Simulation summary

At the PET-MAD-S 1.6 (machine-learned potential) level, Sn3Pb5Si4 [P3m1] (remark: doubtful: it relaxed to a cell whose proportions differ from the given one's by over 8%; without LO-TO splitting) shows a maximum zone-center phonon frequency (no LO-TO splitting) of 461 cm-1.
At the DFT-LDA level, tetragonal Se4SnZr [P-4m2] (constrained to the ZrSnS4 lattice) shows a density of electronic states g(E) within roughly 0.2 eV on either side of the Fermi level of 0.191 states/eV per atom.
According to DFT (PBEsol), trigonal C4Nb3Ta2Ti3 [P3m1] has a V/N of 13 Å³ per atom.
According to WC, CdZnAl4O8 [Cm] (remark: doubtful: it includes the strain energy of another functional's geometry) has an E_form of -2.4 eV/atom.
At the MACE-MPA-0 (machine-learned potential) level, rhombohedral Ag2AsO6Ta [R-3] shows a V/N of 12 Å³ per atom.
According to DFT (PBEsol), WC-type CCr has a softest optical mode frequency at q = 0 (negative if unstable) of 578.5 cm-1.
At the optB88-vdW level, cubic MoRb4S4 [P-43m] shows an electron effective mass of 0.91 m0.
As measured, unstrained InS2Tl (monoclinic layered, C2/c) has a smallest direct gap of 2.28 eV (300 K, optical measurements). According to HSE06@PBE, tetragonal InS2Tl [I4/mcm] (constrained to the TlInSe2 lattice) has a calculated minimum direct band gap of 1.671 eV.
At the PET-OMat-S (machine-learned potential) level, FeSi-type RuSi [P213] (at 6 GPa) shows a softest optical mode frequency at q = 0 (negative if unstable) of 129.6 cm-1.
Measurements on NbP (I41md) find a highest zone-centre phonon of 391 cm⁻¹ (single crystal, Raman at room temperature). According to DFT (PBE), NbP [I41md] (remark: without LO-TO splitting) has a maximum zone-center phonon frequency (no LO-TO splitting) of 382 cm-1.
According to r2SCAN meta-GGA, trigonal ReTe2 [P-3m1] has a total magnetic moment per atom of 0.5 μB per atom.
According to PBE+U, KFeSi2O6 [C2/c] has an E_form of -2.7 eV/atom.
According to DFT (PBEsol), rhombohedral ordered CoGe0.25Si0.75 [R3] (+1% axial strain in the [11-20] direction) has a strain energy of 0.946 meV/atom and a uniaxial tensile stress (negative in compression) of 2.888 GPa.
At the SevenNet-l3i5 (machine-learned potential) level, orthorhombic ordered Sn0.5Ge0.5 [Pmm2] (-3% [010] uniaxial strain, lateral dimensions fixed) shows a strain energy of 6.329 meV/atom and a uniaxial tensile stress (negative in compression) of -2.369 GPa.
At the PBE+D3 level, 1T-SSeSn (+3.6% axial strain in the [11-20] direction) shows a hole effective mass (harmonic mean over directions) of 0.743 m0, a strain energy of 8.655 meV/atom and a uniaxial tensile stress (negative in compression) of 2.998 GPa.
According to DFT (PBEsol), tetragonal ordered Sn1.5Ge0.5C [I-4m2] has an E_form of 0.7 eV/atom.
According to EAM (force field), orthorhombic Co2Fe3Ni [Cmmm] (remark: doubtful: it relaxed to a cell whose proportions differ from the given one's by over 8%) has a Voigt–Reuss–Hill shear modulus of 59.16 GPa and a Hill-averaged Young's modulus of 158.8 GPa.
As measured, PbSnO3 (Fd-3m) at ambient pressure has a band gap of 2.8 eV (powder, UV-vis diffuse reflectance). According to BLYP, cubic perovskite PbSnO3 [Pm-3m] (at 3 GPa) has a calculated energy band gap of 0.9 eV.
At the DFT (PBE) level, hexagonal Co12Nb2P7 [P-6] shows a unit cell dimension a of 8.863 Å and a lattice parameter c of 3.518 Å.
Experimentally, MoTe2 (P63/mmc) has a smallest direct gap of 1.06 eV (roughly, as the A exciton's energy, at an unstated temperature, by spectroscopic ellipsometry, on exfoliated multilayer flakes). At the HSE06@PBE level, 2H-MoTe2 [P63/mmc] shows a calculated minimum direct band gap of 1.464 eV.
According to PBE+D3(BJ), trigonal ordered Hf0.5Zr0.5Se2 [P-3m1] ((0001) plane strained biaxially by +1%) (remark: without LO-TO splitting) has a maximum zone-center phonon frequency (no LO-TO splitting) of 252 cm-1.
At the DFT-LDA level, SiGe [Imm2] shows a Voigt–Reuss–Hill shear modulus of 62.03 GPa, a Hill-averaged Young's modulus of 149.8 GPa, an isotropic Poisson ratio (VRH) of 0.208, a hardness (Vickers, empirical estimate) of 9.366 GPa and an aggregate compressional wave velocity VP of 6.437 km s⁻¹.
At the TPSS level, tetragonal CdP4STi4 [I4/mmm] (P = 8 GPa) shows a density of electronic states g(E) within roughly 0.2 eV on either side of the Fermi level of 0.597 states/eV per atom.
At the MACE-MPA-0 (machine-learned potential) level, LiAgTaNbO6 [R3] shows an elastic stiffness coefficient c44 of 39.78 GPa, an isotropic Poisson ratio (VRH) of 0.290, an aggregate compressional wave velocity VP of 5.011 km s⁻¹, a polycrystalline shear wave velocity of 2.723 km s⁻¹ and a Debye temperature (elastic) of 394.6 K.
According to r2SCAN meta-GGA, Ni2BiGaO5 [Cmcm] has a total magnetic moment per atom of 0.0 μB per atom.
According to DFT (PBE), Eu3Pt4In4 [I-43m] has a total magnetic moment per atom of 1.9 μB per atom.
According to DFT (PBEsol), monoclinic AuIn3Sn [Cm] ((001) plane strained biaxially by -2.4%) (remark: doubtful) has a strain energy of 5.213 meV/atom.
According to DFT (PBEsol), La2Si2O7 [P21/m] has a polycrystalline shear wave velocity of 3.020 km s⁻¹ and a Debye temperature (elastic) of 411.5 K.
At the PBE+U level, tetragonal O5Sr3V [I4/mcm] shows a unit cell dimension a of 6.977 Å and a lattice parameter c of 11.48 Å.
At the revTPSS level, rhombohedral CNVZr [R3m] shows a density of electronic states g(E) within roughly 0.2 eV on either side of the Fermi level of 0.449 states/eV per atom and an average Fermi velocity of 4.012 10⁵ m/s.
According to DFT (PBEsol), tetragonal AlCuNiRu [P4mm] (-1% axial strain in the [001] direction) (remark: doubtful) has an average transverse strain of 0.416 %.
According to r2SCAN meta-GGA, hexagonal AlC4SiW6 [P-6m2] has a V/N of 12 Å³ per atom.